Computed values

In₂Si₂O₇ (#11), [100] axis strained uniaxially by +0.75% by PBEsol -> volume 11.8 Å³ per atom [expt.: unstrained In2Si2O7 (C2/m): volume 11.89 Å³/atom (300 K, diffraction)]
CrS (#194), under biaxial strain of -1.2% in the (0001) plane by MACE-MPA-0 (machine-learned potential) (remark: doubtful: it relaxed to a cell whose proportions differ from the given one's by over 8%) -> volume 14.0 Å³ per atom [expt.: unstrained CrS (P63/mmc): volume 14.81 Å³/atom (diffraction)]
Au₄Ga₃Bi₃ (#156) by AM05 -> volume 23.1 Å³ per atom
La2GeCl2 (R-3m), +2.4% biaxial strain in the (0001) plane by HSE06+D3 -> volume 32.1 Å³ per atom
Ba2ZnO3 (Immm), -1% uniaxial strain along [100] by PET-OMat-S (machine-learned potential) -> volume 18.2 Å³ per atom [expt.: unstrained Ba2ZnO3 (C2/c): volume 17.36 Å³/atom (diffraction)]
Ge₂S₃H₂ (#148), under biaxial strain of +0.75% in the (0001) plane by rev-vdW-DF2 -> volume 20.6 Å³ per atom
MoPt₅Cu₄ (#123) by PBEsol -> volume 13.6 Å³ per atom
Y2CuAgSe4 (Pm), -2.4% biaxial strain in the (001) plane by MACE-MPA-0 (machine-learned potential) -> volume 24.7 Å³ per atom